When zirconium at the tantalum position (Zr_Ta) in tetragonal Ta4Mo5 (No. 139) (sublattice concentration 1/12) is calculated with HISS, the density of states within about 0.4 eV of the Fermi level is 0.566 states/eV per atom.

When tellurium at the phosphorus position (Te_P) in orthorhombic Ga3N2P (No. 44) (sublattice concentration 1/5) is calculated with AM05 (remark: doubtful: it includes the strain energy of another functional's geometry), the substitution energy is 2.1 eV.

When CaZn4Si3 (P4/mmm) is calculated with HSE12s, the density of states within about 0.4 eV of the Fermi level is 0.149 states/eV per atom, the shear modulus (Hill average) is 42.29 GPa, the Young's modulus (Hill average) is 106.4 GPa, the elastic constant C11 is 117.6 GPa, the elastic constant C12 is 48.96 GPa and the elastic constant C13 is 48.19 GPa.

We ran DFT (LDA) on Al13Ge2P10Sb5 (C2) (far pair) (remark: doubtful: it includes the strain energy of another functional's geometry) and found that its interaction energy of the pair (negative for attraction) is -0.198 eV.

We ran DFT-PBEsol on chlorine at the sulfur position (Cl_S) (4-fold site) in trigonal Nb6SnS8 (No. 147) (sublattice concentration 1/24) and found that its substitution energy is 0.8 eV.

Experiment gives USbTe (P4/nmm) a saturation moment per atom of 0.64 μB (5 K, spontaneous moment from easy-axis magnetisation). When tetragonal USbTe (No. 129) is calculated with DFT-HSE06, the net magnetic moment is 0.9 μB per atom.

We ran DFT-HSE06 on a (0 1 0)-oriented monoclinic Au8CuGe2 surface (No. 12) (film 10.6 angstroms in thickness) and found that its computed band gap is 0.0 eV.

When monoclinic Ti8Co3Ni (No. 12) is calculated with DFT-r2SCAN, the density of states within about 0.4 eV of the Fermi level is 0.835 states/eV per atom, the spin polarisation near the Fermi level is 4.51 %, the largest spin moment on one atom is 1.260 μB and the energy of mixing from Ti2Co and Ti2Ni in the I4/mmm structure is 5.470 meV/atom.

When a (11-20)-oriented rhombohedral Ag2Cu5 surface (No. 166) (film 4.0 angstroms in thickness) is calculated with DFT-r2SCAN, the work function is 4.3 eV.

When hexagonal TaW2MoP4 (No. 187) is calculated with DFT-r2SCAN, the density of states within about 0.2 eV of the Fermi level is 0.391 states/eV per atom.

When a slab model of the (100) surface of CsAgBr2 (around 10 Å in thickness) is calculated with HSEsol, the ionization potential is 6.2 eV.

We ran BEEF-vdW on Cr substituting for Cd in Cu2CdSiS4 (Pmn21) (1 in 4) (remark: doubtful: it includes the strain energy of another functional's geometry) and found that its substitution energy is 0.7 eV.

We ran DFT-HSE06 on the (110) surface of Ru2Al3 (I4/mmm) (8.7 Å film) and found that its computed band gap is 0.0 eV.

When a (1 0 0)-oriented tetragonal Mg2CuInS4 surface (No. 121) (film 14.0 angstroms in thickness) is calculated with HSEsol, the ionization potential is 5.8 eV.

When tin at the gallium position (Sn_Ga) (site 2 of 3) in tetragonal Ag3Ga2AlSe6 (No. 82) (sublattice concentration 1/4) is calculated with PET-OMat-S (machine-learned potential), the substitution energy is 1.1 eV.

When a (1 0 0)-oriented orthorhombic Sr2CeO4 surface (No. 55) (film 15.2 angstroms in thickness) is calculated with DFT-PBEsol, the surface energy is 1.1 J/m².